DFT results

Compound	Symmetry	System	Theory	Result	measured
H5NBr2	Imm2	-	HSE06+D3	min. optical phonon freq. at Γ (imag. as negative) 61.13 cm-1	-
trigonal MgO6Zn5	P-3m1	-0.5% axial strain in the [0001] direction	DFT-PBEsol	min. optical phonon freq. at Γ (imag. as negative) 66.73 cm-1	-
cubic AlAu2Ce	Fm-3m	-	PET-OMat-S (machine-learned potential)	min. optical phonon freq. at Γ (imag. as negative) 62.80 cm-1	-
In2Ga2NSb3	P3m1	+1.2% shear strain between [11-20] and [0001]	DFT-PBEsol	min. optical phonon freq. at Γ (imag. as negative) 24.52 cm-1	-
monoclinic ZrSe3 (zirconium triselenide)	P21/m	+3% equibiaxial strain in (001), other strain components zero	rVV10	min. optical phonon freq. at Γ (imag. as negative) 42.01 cm-1	-
monoclinic BaMo2O8Sr	Pm	-	DFT-HSE06	min. optical phonon freq. at Γ (imag. as negative) 39.67 cm-1	-
1T-tantalum ditelluride	P-3m1	-	rev-vdW-DF2	min. optical phonon freq. at Γ (imag. as negative) 111.5 cm-1	-
cubic Hf4N	Pm-3m	-	PET-OMat-S (machine-learned potential)	min. optical phonon freq. at Γ (imag. as negative) 105.5 cm-1	-
Zr6AgP2	P-62m	-	DFT-PBEsol	min. optical phonon freq. at Γ (imag. as negative) 95.11 cm-1; ρph(300 K) in the ab plane 105.9 μΩ·cm; ρph(300 K) along c 47.40 μΩ·cm; electron-phonon coupling constant λ 0.652; electron MFP at 300 K 2.419 nm	-
SnSi3Ge4	P3m1	at 1.5 GPa	GFN1-xTB (tight binding)	min. optical phonon freq. at Γ (imag. as negative) 33.70 cm-1	-
Ca2AgCuAs2	P-6m2	-	DFT-r2SCAN	min. optical phonon freq. at Γ (imag. as negative) 23.22 cm-1	-
orthorhombic SiSe2 (silicon diselenide)	Fdd2	-	DFT-PBEsol	min. optical phonon freq. at Γ (imag. as negative) 24.46 cm-1	-
rhombohedral F6IRb	R-3m	-	optB88-vdW	min. optical phonon freq. at Γ (imag. as negative) -78.13 cm-1	-
Mg2Cd3S4Te	R3m	-	DFT-r2SCAN	min. optical phonon freq. at Γ (imag. as negative) 28.63 cm-1	-
trigonal Ge3N4 (germanium nitride)	P31c	-2.4% axial strain in the [11-20] direction	DFT-r2SCAN	min. optical phonon freq. at Γ (imag. as negative) 116.8 cm-1; average electronic part of the relative permittivity 4.760; orientationally averaged refractive index in the long-wavelength limit 2.182	unstrained Ge3N4 (Fd-3m): refractive index = 2.4 (Brillouin scattering combined with laser ultrasonics)
tetragonal ordered W1.5Mo0.5Ru	P4/mmm	-	DFT-HSE06	min. optical phonon freq. at Γ (imag. as negative) -102.6 cm-1	-